{"compound": "TaFe2In", "space_group": "Fm-3m", "method": "DFT (PBEsol)", "elastic stiffness coefficient c44 [GPa]": 124.5, "ν (Hill average)": 0.276, "polycrystalline longitudinal sound velocity [km/s]": 5.559, "transverse elastic wave velocity in the polycrystal [km/s]": 3.092, "Debye characteristic temperature from elastic data [K]": 427.3}
{"compound": "Ag₂NiGeS₄", "space_group": "I-4", "method": "PET-OMat-S (machine-learned potential)", "elastic stiffness coefficient c44 [GPa]": 18.43, "ν (Hill average)": 0.390, "polycrystalline longitudinal sound velocity [km/s]": 4.104, "transverse elastic wave velocity in the polycrystal [km/s]": 1.746, "Debye characteristic temperature from elastic data [K]": 213.0}
{"compound": "CdZn4Se3Te2", "space_group": "R3m", "method": "Stillinger-Weber (force field)", "elastic stiffness coefficient c44 [GPa]": 22.07, "ν (Hill average)": 0.319, "polycrystalline longitudinal sound velocity [km/s]": 4.313, "transverse elastic wave velocity in the polycrystal [km/s]": 2.224, "Debye characteristic temperature from elastic data [K]": 250.8}
{"compound": "Y₄AgCd", "space_group": "P4/mmm", "method": "MACE-MPA-0 (machine-learned potential)", "elastic stiffness coefficient c44 [GPa]": 33.28, "ν (Hill average)": 0.293, "polycrystalline longitudinal sound velocity [km/s]": 3.796, "transverse elastic wave velocity in the polycrystal [km/s]": 2.054, "Debye characteristic temperature from elastic data [K]": 223.8}
{"compound": "Al₄NAs₂P", "space_group": "R3m", "method": "PET-OMat-S (machine-learned potential)", "elastic stiffness coefficient c44 [GPa]": 34.71, "ν (Hill average)": 0.328, "empirical Vickers hardness estimate [GPa]": 4.781, "polycrystalline longitudinal sound velocity [km/s]": 6.179, "transverse elastic wave velocity in the polycrystal [km/s]": 3.123, "Debye characteristic temperature from elastic data [K]": 388.2}
{"compound": "MgPdNiIn", "space_group": "F-43m", "method": "DFT (PBEsol)", "elastic stiffness coefficient c44 [GPa]": 74.55, "isotropically averaged Drude plasma energy [eV]": 7.023, "bulk resistivity × MFP, directional mean [10⁻¹⁶ Ω m²]": 7.921, "ν (Hill average)": 0.376}
{"compound": "NiSnSb", "space_group": "R-3m", "method": "PET-OMat-S (machine-learned potential)", "elastic stiffness coefficient c44 [GPa]": 27.89, "ν (Hill average)": 0.398, "polycrystalline longitudinal sound velocity [km/s]": 3.567, "transverse elastic wave velocity in the polycrystal [km/s]": 1.470, "Debye characteristic temperature from elastic data [K]": 178.7}
{"compound": "TiAgZnCd", "space_group": "P4mm", "method": "PET-OMAD-S (machine-learned potential)", "elastic stiffness coefficient c44 [GPa]": 65.22, "ν (Hill average)": 0.328, "polycrystalline longitudinal sound velocity [km/s]": 4.313, "transverse elastic wave velocity in the polycrystal [km/s]": 2.183, "Debye characteristic temperature from elastic data [K]": 286.5}
{"compound": "Cu₃PtNi₂", "space_group": "P3m1", "method": "PET-OMat-S (machine-learned potential)", "elastic stiffness coefficient c44 [GPa]": 54.30, "ν (Hill average)": 0.324, "polycrystalline longitudinal sound velocity [km/s]": 4.883, "transverse elastic wave velocity in the polycrystal [km/s]": 2.490, "Debye characteristic temperature from elastic data [K]": 359.7}
{"compound": "BaGaSiF", "space_group": "P4/nmm", "method": "PET-MAD-S 1.6 (machine-learned potential)", "elastic stiffness coefficient c44 [GPa]": 28.28, "ν (Hill average)": 0.308, "polycrystalline longitudinal sound velocity [km/s]": 4.133, "transverse elastic wave velocity in the polycrystal [km/s]": 2.179, "Debye characteristic temperature from elastic data [K]": 259.3}
{"compound": "NaCaInF₆", "space_group": "P3", "method": "SevenNet-0 (machine-learned potential)", "elastic stiffness coefficient c44 [GPa]": 35.49, "ν (Hill average)": 0.309, "polycrystalline longitudinal sound velocity [km/s]": 5.419, "transverse elastic wave velocity in the polycrystal [km/s]": 2.849, "Debye characteristic temperature from elastic data [K]": 412.4}
{"compound": "Mg₂ScZn", "space_group": "F-43m", "method": "DFT (PBEsol)", "elastic stiffness coefficient c44 [GPa]": 55.53, "isotropically averaged Drude plasma energy [eV]": 4.722, "bulk resistivity × MFP, directional mean [10⁻¹⁶ Ω m²]": 13.49, "ν (Hill average)": 0.240, "polycrystalline longitudinal sound velocity [km/s]": 5.482, "transverse elastic wave velocity in the polycrystal [km/s]": 3.206}
{"compound": "TlVF₆", "space_group": "R-3m", "method": "PET-MAD-S 1.6 (machine-learned potential)", "elastic stiffness coefficient c44 [GPa]": 2.84, "ν (Hill average)": 0.327, "polycrystalline longitudinal sound velocity [km/s]": 2.379, "transverse elastic wave velocity in the polycrystal [km/s]": 1.206, "Debye characteristic temperature from elastic data [K]": 162.1}
{"compound": "Na₂ZnSiTe₄", "space_group": "I-4", "method": "DFT (PBEsol)", "elastic stiffness coefficient c44 [GPa]": 11.10}
{"compound": "SrSi2", "space_group": "P-3m1", "method": "PET-OMAD-S (machine-learned potential)", "elastic stiffness coefficient c44 [GPa]": 46.60, "highest Γ-point phonon frequency of the simulation cell [cm^-1]": 425.8, "ν (Hill average)": 0.262, "polycrystalline longitudinal sound velocity [km/s]": 5.231, "transverse elastic wave velocity in the polycrystal [km/s]": 2.972, "Debye characteristic temperature from elastic data [K]": 348.0, "experiment": "SrSi2 (P4332): Debye temperature 380 K (polycrystal, from elastic constants, quoted from Hashimoto et al.)"}
{"compound": "ScZnCoGa", "space_group": "F-43m", "method": "DFT (PBEsol)", "elastic stiffness coefficient c44 [GPa]": 58.72, "isotropically averaged Drude plasma energy [eV]": 4.210, "bulk resistivity × MFP, directional mean [10⁻¹⁶ Ω m²]": 10.73, "ν (Hill average)": 0.370, "polycrystalline longitudinal sound velocity [km/s]": 4.973, "transverse elastic wave velocity in the polycrystal [km/s]": 2.257}
{"compound": "InAl₄BSb₆", "space_group": "P3m1", "method": "SevenNet-0 (machine-learned potential)", "elastic stiffness coefficient c44 [GPa]": 8.23, "ν (Hill average)": 0.384, "empirical Vickers hardness estimate [GPa]": 1.825, "polycrystalline longitudinal sound velocity [km/s]": 3.733, "transverse elastic wave velocity in the polycrystal [km/s]": 1.621, "Debye characteristic temperature from elastic data [K]": 177.4}
{"compound": "Zn₂Ga₃InO₈", "space_group": "R-3m", "method": "SevenNet-0 (machine-learned potential)", "elastic stiffness coefficient c44 [GPa]": 52.54, "ν (Hill average)": 0.333, "polycrystalline longitudinal sound velocity [km/s]": 6.284, "transverse elastic wave velocity in the polycrystal [km/s]": 3.143, "Debye characteristic temperature from elastic data [K]": 465.9}
{"compound": "Nb₈V", "space_group": "I4/mmm", "method": "GFN1-xTB (tight binding)", "elastic stiffness coefficient c44 [GPa]": 59.66, "ν (Hill average)": 0.325, "polycrystalline longitudinal sound velocity [km/s]": 4.500, "transverse elastic wave velocity in the polycrystal [km/s]": 2.290, "Debye characteristic temperature from elastic data [K]": 292.4}
{"compound": "Na₂H₆GeO₆", "space_group": "R-3", "method": "DFT (PBEsol)", "elastic stiffness coefficient c44 [GPa]": 28.29}
{"compound": "AuZnGe", "space_group": "F-43m", "method": "HSE06 hybrid DFT", "elastic stiffness coefficient c44 [GPa]": 24.66, "ν (Hill average)": 0.413, "polycrystalline longitudinal sound velocity [km/s]": 3.418, "transverse elastic wave velocity in the polycrystal [km/s]": 1.313, "Debye characteristic temperature from elastic data [K]": 166.4}
{"compound": "InAuSn", "space_group": "I4/mmm", "method": "MACE-MPA-0 (machine-learned potential)", "elastic stiffness coefficient c44 [GPa]": 1.41, "ν (Hill average)": 0.448}
{"compound": "Sr₂SeH₂", "space_group": "I4/mmm", "method": "PET-MAD-S 1.6+D3(BJ) (machine-learned potential)", "elastic stiffness coefficient c44 [GPa]": 20.15, "ν (Hill average)": 0.239, "polycrystalline longitudinal sound velocity [km/s]": 4.293, "transverse elastic wave velocity in the polycrystal [km/s]": 2.515, "Debye characteristic temperature from elastic data [K]": 306.7}
{"compound": "InFeB₂O₆", "space_group": "R-3", "method": "MACE-MPA-0 (machine-learned potential)", "remark": "not the ground state", "elastic stiffness coefficient c44 [GPa]": 61.01, "ν (Hill average)": 0.289, "polycrystalline longitudinal sound velocity [km/s]": 7.261, "transverse elastic wave velocity in the polycrystal [km/s]": 3.957, "Debye characteristic temperature from elastic data [K]": 609.3}